optB86b-vdW gives Zn2STe (P-4m2) (biaxially strained by +2.4% in the (001) plane) a calculated smallest direct gap of 0.973 eV.
GW (G₀W₀@PBEsol) predicts that GaAlN2 (P4/mmm) (at 5 GPa) has a calculated smallest direct gap of 3.792 eV.
r2SCANh gives CaZn2As2 (P-3m1) a calculated smallest direct gap of 1.475 eV.
PBE0 predicts that Li2CuSb (F-43m) (+2% uniaxial strain along [111], other dimensions held) has a calculated smallest direct gap of 2.067 eV.
HSEsol predicts that pyrite-type ruthenium disulphide (Pa-3) has a calculated smallest direct gap of 1.909 eV. As measured, it has a smallest direct gap of 1.85 eV.
HSE06@PBE gives InAl2PAs2 (P3m1) (uniaxial strain ε = -1.5% along [1-100]) a calculated smallest direct gap of 1.630 eV.
HSE06 gives LiPbF3 (Pm-3m) (using the LiBaF3 cell parameters) a calculated smallest direct gap of 5.207 eV.
r2SCAN gives Sn2GeSi (P-4m2) (biaxially strained by +1.2% in the (001) plane) (remark: doubtful: the gap is so narrow that the bands may be crossed or inverted) a calculated smallest direct gap of 0.070 eV.
PBE0@PBE gives BN (boron nitride) (P-6m2) (biaxially strained by +3% in the (0001) plane) a calculated smallest direct gap of 6.275 eV. Measurements on BN (hexagonal (h-BN), P63/mmc) find a smallest direct gap of 6.45 eV (film, doped, 300 K, photocurrent excitation spectroscopy).
GW (G₀W₀@PBEsol) predicts that GaAl2P2As (P3m1) (biaxially strained by +1% in the (0001) plane) has a calculated smallest direct gap of 2.287 eV.
HSE06 gives zinc-blende GaAs (F-43m) (at 3 GPa) a calculated smallest direct gap of 1.752 eV. In the lab, GaAs (zincblende, F-43m) at ambient pressure shows a band gap of 1.42 eV (300 K, spectroscopic ellipsometry).
HSE06@PBE predicts that CaZn2P2 (P-3m1) has a calculated smallest direct gap of 1.906 eV.
PBEsol gives fluorite calcium fluoride a calculated smallest direct gap of 7.466 eV. Measurements on it find a smallest direct gap of 12.1 eV (far-UV reflectance).
PBE0@PBE predicts that RbTlO2 (R-3m) has a calculated smallest direct gap of 2.870 eV.
HSE06@PBE predicts that beta-silver(I) iodide has a calculated smallest direct gap of 2.451 eV. In the lab, it shows a band gap of 2.8 eV.
HSE06 gives ScAlN2 (P-4m2) a calculated smallest direct gap of 4.265 eV.
HSE06 predicts that rhombohedral aluminium fluoride (at 2.5 GPa) has a calculated smallest direct gap of 10.58 eV. Measurements on AlF3 (R-3c) at ambient pressure find a band gap of 11.0 eV (approximate value).
HSE06@PBE predicts that Ga3NP2 (Imm2) has a calculated smallest direct gap of 1.154 eV.
LDA (VWN) gives rock-salt calcium sulphide (Fm-3m) a calculated smallest direct gap of 2.915 eV. In experiments on it, the smallest direct gap is 5.34 eV.
PBE predicts that zinc-blende ZnO (at 1.5 GPa) has a calculated smallest direct gap of 0.732 eV. In the lab, ZnO (zinc blende, F-43m) at ambient pressure shows a band gap of 3.27 eV.
HSE06@PBE gives rock-salt rubidium bromide (at 3 GPa) a calculated smallest direct gap of 5.876 eV. In experiments on RbBr (Fm-3m) at ambient pressure, the band gap is 7.5 eV (at an uncertain temperature).
HSE06@PBE predicts that low quartz (silicon dioxide) (uniaxial strain ε = +2.4% along [0001]) has a calculated smallest direct gap of 7.897 eV. Experimentally, unstrained SiO2 (P42/mnm) has an optical gap of 8.75 eV (single crystal, 290 K, optical absorption threshold).
HSE06@PBE gives NaI (sodium iodide) (Fm-3m) a calculated smallest direct gap of 4.630 eV. As measured, it has a band gap of 6.0 eV.
GLLB-SC predicts that 3R-cuprous aluminate (at 16 GPa) has a calculated smallest direct gap of 4.531 eV.